First-principles data

orthorhombic InN3Sc2 in Immm, Ge_N (site 1 of 2), 1 in 15
functional: PBE
remark: doubtful: the moment doesn't fit the electron count, so bands are partly filled on this k-mesh
total magnetization of the cell: 0.784 μB
largest atomic spin magnetic moment: 0.153 μB

rhombohedral AuInO2 in R-3m, N_O, 7.14% N
functional: optB86b-vdW
D(E) averaged from about 0.4 eV below to about 0.4 eV above EF: 0.276 states/eV per atom

monoclinic AsB6Ga in C2, neutral V_B (site 3 of 12), 32-atom cell
functional: PBE+D3(BJ)
D(E) averaged from about 0.4 eV below to about 0.4 eV above EF: 0.110 states/eV per atom

cubic CrF6KRb2
functional: PBEsol
total magnetic moment per atom: 0.30 μB per atom

LiBaF3 in Pm-3m
functional: r²SCAN
remark: doubtful
harmonic mean of the directional hole effective masses: 1.906 m0

orthorhombic boron thiophosphate in I222, neutral P_S, under +2.4% of biaxial strain in the (001) plane, 36-atom cell
functional: LDA
total magnetization of the cell: 1 μB
largest atomic spin magnetic moment: 0.698 μB

monoclinic ordered W0.5Mo0.5O3 in Pm, sheet, 2 layers
functional: rev-vdW-DF2
remark: doubtful
VBM depth below vacuum: 7.87 eV

trigonal Ge2PbSi in P3m1
functional: optB88-vdW
D(E) averaged from about 0.2 eV below to about 0.2 eV above EF: 0.199 states/eV per atom

WZ gallium arsenide, (11-20) slab, 8.0 Å film
functional: HSE06@PBE
VBM depth below vacuum: 5.53 eV
measured: GaAs (F-43m): ionisation energy = 5.4 eV (clean surface prepared in UHV, approximate)

IrCS4 in P21/c, (010) surface, 11.3 Å film
functional: WC
D(E) averaged from about 0.2 eV below to about 0.2 eV above EF: 0.213 states/eV per atom

IrPdGe in P4/nmm, Bi substituting for Ge, 1 in 8
functional: r²SCAN
D(E) averaged from about 0.4 eV below to about 0.4 eV above EF: 0.626 states/eV per atom

ε-FeSi-type nickel monosilicide
functional: PBE
atomic volume: 11.5 Å3/atom
measured: NiSi (Pnma): volume = 12.15 Å³/atom (diffraction)

Ga3Al2Sb5 in R3m, (11-20) surface, 4.3 Å film
functional: PBE
remark: doubtful: it includes the strain energy of another functional's geometry
E_surf: 0.38 J m-2

trigonal vanadium disilicide in P3112, Bi_Si, 1 in 18
functional: MACE-MPA-0 (machine-learned potential)
energy of substitution: 3.81 eV

trigonal ordered Sn0.375Si0.125Ge0.5 in P3m1
functional: PBEsol
unit cell dimension a: 4.196 Å
cell length c: 13.95 Å
density ρ: 5.266 g cm⁻³
mean nearest-neighbor separation: 2.535 Å
mean interatomic distance between germanium and its 4 nearest neighbouring atoms: 2.533 Å

Al2NP in P-4m2
functional: PBE
heat of formation: -0.77 eV/atom

orthorhombic HfO4Sn in Cmmm, (100) slab, 13.5 Å film
functional: HSE06@PBE
calculated band-gap energy: 3.18 eV

orthorhombic lithium disilicate in Ccc2
functional: HSE06@PBE
calculated max. energy gap near EF: 7.074 eV
calculated electronic gap between occupied and empty levels: 7.074 eV

alpha-Sr2VO4 in I4/mmm, (001) surface, 6.3 Å film
functional: PBEsol
D(E) averaged from about 0.2 eV below to about 0.2 eV above EF: 0.400 states/eV per atom
spin polarization ratio near the Fermi energy: 85.13 %
largest atomic spin magnetic moment: 0.633 μB

alpha-tin
functional: r²SCAN
remark: doubtful
D(E) averaged from about 0.2 eV below to about 0.2 eV above EF: 0.030 states/eV per atom

3R-silver gallium oxide, N_O, 1 in 14
functional: r2SCAN+rVV10
remark: doubtful: it includes the strain energy of another functional's geometry
energy of substitution: 4.50 eV

rhombohedral BInP2 in R3m, (11-20) slab, 7.3 Å film
functional: PBEsol
E_surf: 0.24 J m-2

rhombohedral AlInNSb in R3m
functional: r²SCAN
unit cell dimension a: 3.915 Å
cell length c: 19.57 Å

orthorhombic ordered K0.75Li0.25Ge in Pnma, Ba_K (16-fold site), 1 in 12
functional: PBEsol
energy of substitution: -0.25 eV